DFT results

formula  symmetry  measured  theory  remark  E_f [eV atom⁻¹]
TlIn intermetallic  Imma, No. 74  -  PW91  doubtful: it includes the strain energy of another functional's geometry  0.0
zinc-blende cadmium sulfide  F-43m, No. 216  formation enthalpy -147.6 kJ/mol (powder, 298 K, oxide melt drop solution calorimetry)  DFT-LDA  -  -0.7